First-principles data

Formula, Symmetry, System, Functional, Remark, Volume [Å³ per atom], lab value
rhombohedral ReB3, R-3m, -, PET-OMat-S (machine-learned potential), -, 9.2, -
SrMg2Sb2O8, P-3, -, AM05, -, 17.7, -
orthorhombic ordered LaGe0.25Si0.75, Pmm2, "(001) biaxial strain, ε = -0.75%", DFT-r2SCAN, -, 25.9, -
rhombohedral ordered Ga0.6Al0.4P0.8As0.2, R3m, "(0001) biaxial strain, ε = +1.5%", MS1, -, 21.5, -
BeCdPb2As4, I-4, -3.6% uniaxial strain along [110], PET-OMAD-S (machine-learned potential), -, 25.6, -
rhombohedral CsKInBi, R3m, under an applied pressure of 1 GPa, DFT-r2SCAN, -, 41.1, -
TaNbZn4Tl2, P4/mmm, +1% biaxial strain in the (110) plane, PET-OMat-S (machine-learned potential), -, 17.9, -
MgIn4Sb4S, R3m, -, DFT-PBEsol, -, 32.5, -
rhombohedral ordered Cd0.75Hg0.25S, R-3m, -, DFT-PBEsol, -, 19.9, -
tetragonal Pt2AuAl, P4/mmm, -, DFT-HSE06, -, 15.3, -
monoclinic C10H10Br2O2, Cc, -, DFT (LDA), -, 10.0, "volume = 11.84 Å³/atom (295 K, diffraction)"
monoclinic NaSnBr3, P2_1, -, rev-vdW-DF2, -, 32.0, -
trigonal Mn3Fe2Pd, P3m1, -, DFT-HSE06, not the ground state, 15.4, -
rhombohedral NbCo3NiAg, R3m, -, DFT-r2SCAN, -, 12.8, -
monoclinic AgNCO, Cm, -, rVV10, -, 14.7, -
Cd4Hg2SeSTe4, C222, +0.5% biaxial strain in the (001) plane, GAM, -, 35.6, -
tetragonal Ca4Sb2S, I4/mmm, -, DFT (LDA), -, 28.8, -
orthorhombic WMo3VC5, Amm2, uniaxially strained by -1% along [001], CHGNet 0.3.0 (machine-learned potential), -, 10.2, -
tetragonal TaV6, I4/mmm, -, DFT-r2SCAN, -, 14.0, -
tetragonal ordered BeS0.5Se0.5, I-42d, "(100) biaxial strain, ε = -2%", PET-OMAD-S (machine-learned potential), -, 15.1, -
B2 SnTe, -, under an applied pressure of 4 GPa, DFT-PBEsol, -, 25.9, SnTe (Fm-3m) at ambient pressure: volume = 31.45 Å³/atom (diffraction)
monoclinic Rh2Pt5, C2/m, uniaxially strained by +1% along [100], DFT-PBEsol, -, 14.6, -
cubic Ta, Fd-3m, -, DFT-r2SCAN, -, 18.6, Ta (P-421m): volume = 18.34 Å³/atom (diffraction)
MgTl2CdF6, P4/mmm, at 12 GPa, DFT-HSE06, -, 13.9, -